DFT results

Task: estimate the r²SCAN result for Co4Ni15Ta in P4/mmm.
Answer: shear modulus 92 GPa and Young's modulus 242 GPa

Q: What does r²SCAN+rVV10 give for hexagonal antiperovskite Ba3BiN?
A: The shear modulus is 17 GPa and the Young's modulus is 42 GPa.

Task: estimate the r²SCAN result for HfNTa2 in P4/nmm.
Answer: shear modulus 82 GPa and Young's modulus 220 GPa

Q: What does r²SCAN give for Ca4Zr3TaV8O32 in I-42m?
A: The shear modulus is 58 GPa and the Young's modulus is 155 GPa.

Q: What does r²SCAN give for Al3MoRu4 in P4/mmm?
A: The shear modulus is 124 GPa and the Young's modulus is 319 GPa.

Task: estimate the r²SCAN result for Al35As36Co in P-3m1.
Answer: shear modulus 44 GPa and Young's modulus 114 GPa

Q: What does r²SCAN+rVV10 give for O5Sb5Y9 in P4/n?
A: The shear modulus is 45 GPa and the Young's modulus is 116 GPa.

Task: estimate the r²SCAN result for HfN4Ti5 in C2/m.
Answer: shear modulus 125 GPa and Young's modulus 313 GPa

Q: What does r²SCAN give for Sn4Y3 in Cmcm?
A: The shear modulus is 39 GPa and the Young's modulus is 98 GPa.

Q: What does r²SCAN+rVV10 give for Bi14Br16Pd in P-1?
A: The shear modulus is 6 GPa and the Young's modulus is 17 GPa.

Q: What does r²SCAN give for Si16TiZr15 in Cm?
A: The shear modulus is 98 GPa and the Young's modulus is 242 GPa.

Experimentally, CrO4Ta (alloy, P42/mnm) has a shear modulus of 107 GPa and a Young's modulus of 268 GPa.
Task: estimate the r²SCAN+U result for CrO4Ta in Cmmm.
Answer: shear modulus 118 GPa and Young's modulus 304 GPa